First-principles data

crystal & symmetry & case & functional & remark & result & experiment \\
\hline
HgMg$_4$S$_5$ & I-4, no. 82 & - & r²SCAN & - & hole effective mass m$_h$* harmonically averaged over directions 0.720 mₑ & - \\
VCrMnGe & F-43m & - & PBEsol & doubtful & net magnetization 0.48 μB per atom & - \\
Cu$_2$SnSiF$_{12}$ & P-1, no. 2 & - & BEEF-vdW & doubtful: the gap is so narrow that the bands may be crossed or inverted & calculated band-gap energy 0.13 eV & - \\
Ta$_2$MoCrN$_4$ & P-6m2, no. 187 & - & PBEsol & - & density of states N(E) averaged over approximately E$_F$ ± 0.2 eV 0.425 states/eV per atom; Hill shear modulus 222.3 GPa; VRH Young's modulus 552.1 GPa; C$_{11}$ 613.2 GPa; C$_{12}$ 196.1 GPa; C$_{13}$ 202.8 GPa & - \\
MnFe$_3$Si$_4$ & R3, no. 146 & -1.6% biaxial strain in the (0001) plane & PBEsol+DMFT & - & calculated band-gap energy 0.00 eV & - \\
LiTiRhGe & F-43m, no. 216 & - & LDA & - & V/N 13.1 Å³/atom & - \\
ScRhGa & Pnma, no. 62 & - & PBEsol & - & lowest q = 0 optical phonon frequency ν$_{opt}$ (minus sign if imaginary) 70.88 1/cm & - \\
Li$_2$MgC$_2$O$_6$ & R-3, no. 148 & - & LDA & - & calculated band-gap energy 4.40 eV & - \\
BiIn$_2$FeO$_6$ & R3, no. 146 & - & PBEsol & not the ground state & lowest q = 0 optical phonon frequency ν$_{opt}$ (minus sign if imaginary) 106.0 1/cm & - \\
K$_4$Ta$_3$NbO$_{12}$ & Im-3m, no. 229 & -2% biaxial strain in the (111) plane & HSE06 & - & lattice parameter a 7.910 angstrom; mass density 6.611 g/cm3; average nearest-neighbour interatomic distance 2.133 angstrom; shortest O–X distance (X in the first shell) 1.974 angstrom; longest O bond length in the first coordination shell 1.981 angstrom; out-of-plane strain normal to (111) 1.613 % & - \\
SrAuIn & Pnma & - & r²SCAN & - & θ$_D$^el 176.1 K & - \\
Ir$_2$Rh$_3$Ag & P3m1, no. 156 & - & SCAN & - & density of states N(E) averaged over approximately E$_F$ ± 0.2 eV 1.172 states/eV per atom & - \\
TiPdNiGa & F-43m & - & r²SCAN & - & C$_{44}$ 68.92 GPa; VRH Poisson's ratio 0.416 & - \\
Hf$_7$AlC$_2$N$_2$ & Pmm2, no. 25 & -1.5% biaxial strain in the (001) plane & r²SCAN & - & lattice parameter a 3.217 angstrom; lattice constant b 7.471 angstrom; unit-cell edge length c 7.454 angstrom; mass density 12.31 g/cm3; average nearest-neighbour interatomic distance 2.176 angstrom; shortest Al–X distance (X in the first shell) 2.060 angstrom & - \\
MoWC$_2$ & P-6m2, no. 187 & - & r²SCAN & - & θ$_D$^el 720.1 K & - \\
low-temperature orthorhombic La$_2$CuO$_4$ & - & -1.5% biaxial strain in the (001) plane & r²SCAN & - & longest La bond length in the first coordination shell 2.697 angstrom; out-of-plane strain normal to (001) 1.868 % & - \\
Ru$_2$PtCu$_4$Al$_3$ & P3m1, no. 156 & - & r²SCAN & - & density of states N(E) averaged over approximately E$_F$ ± 0.2 eV 0.689 states/eV per atom & - \\
beta-tridymite SiO$_2$ & P6$_3$/mmc, no. 194 & +2.4% shear strain between [1-100] and [0001] & BLYP & doubtful & hole effective mass m$_h$* harmonically averaged over directions 1.499 mₑ & - \\
MgAg$_2$SnS$_4$ & P-42m, no. 111 & - & SOGGA & - & V/N 22.9 Å³/atom & - \\
KSbF$_4$ & C2, no. 5 & - & LDA & - & calculated minimum direct band gap 4.354 eV & - \\
TaMoAuAl5 & Pmm2 & +0.5% biaxial strain in the (100) plane & HSE06 & - & V/N 15.6 Å³/atom & - \\
Mn$_3$Co$_5$ & Pmm2, no. 25 & +3% biaxial strain in the (001) plane & r²SCAN & - & density of states N(E) averaged over approximately E$_F$ ± 0.2 eV 0.964 states/eV per atom; spin polarization around the Fermi energy -18.70 %; largest local spin magnetic moment μ$_{spin}$ 3.224 Bohr magnetons & - \\
Rb$_3$TaTe$_4$ & I-43m, no. 217 & +3.6% biaxial strain in the (001) plane & r²SCAN & - & hole effective mass m$_h$* harmonically averaged over directions 0.924 mₑ; elastic strain energy 9.235 meV per atom; avg. in-plane stress (+ = tension) 0.887 GPa & - \\
6H-SiC & - & +2.25% shear strain between [1-100] and [11-20] & HLE17 & - & strong optical absorption onset E$_{onset}$ at 10 μm⁻¹ 5.369 eV; R(589 nm) 19.12 %; RI at 589 nm 2.554; absorption index k at 589 nm 0.000; RI at 193 nm 3.961; absorption index k at 193 nm 0.893 & unstrained SiC (6H, P63mc): refractive index = 2.6 (visible range) \\
WMoRuCo$_5$ & C2, no. 5 & -2.4% uniaxial strain along [010] & r²SCAN & - & V/N 11.6 Å³/atom & - \\
ScZr$_4$TiSi$_4$ & P4/m, no. 83 & - & vdW-DF3-opt2 & - & ΔH$_f$ -0.85 eV atom⁻¹ & - \\
Cd$_3$HgTe$_4$ & Fmm2, no. 42 & - & PBE0-1/3 & - & calculated band-gap energy 2.22 eV & Cd0.75Hg0.25Te (alloy, F-43m): optical gap = 1.03 eV (film, electrodeposited, annealed at 300 C, optical absorption) \\
N & C2/m, no. 12 & at 1.5 GPa & r2SCAN+D3(BJ) & - & calculated band-gap energy 7.16 eV & N2 (Pa-3): optical gap = 8.5 eV (film, 6 K, VUV absorption) \\
CoInAlSe$_4$ & I-4, no. 82 & - & HSE06 & - & largest local spin magnetic moment μ$_{spin}$ 2.577 Bohr magnetons & - \\
TlYbF$_3$ & Pm-3m, no. 221 & - & PBEsol & doubtful: two programs disagree under PBEsol & ΔH$_f$ -3.25 eV atom⁻¹ & - \\
LaY3Ag2 & P4/mmm & +3.6% uniaxial strain along [110], other dimensions held & HSE06 & - & calculated band-gap energy 0.00 eV & - \\
TaW$_2$ & Fd-3m, no. 227 & - & PBEsol & - & density of states N(E) averaged over approximately E$_F$ ± 0.2 eV 0.920 states/eV per atom; Hill shear modulus 89.51 GPa; VRH Young's modulus 242.2 GPa; C$_{11}$ 365.3 GPa; C$_{12}$ 229.7 GPa; C$_{44}$ 107.8 GPa & - \\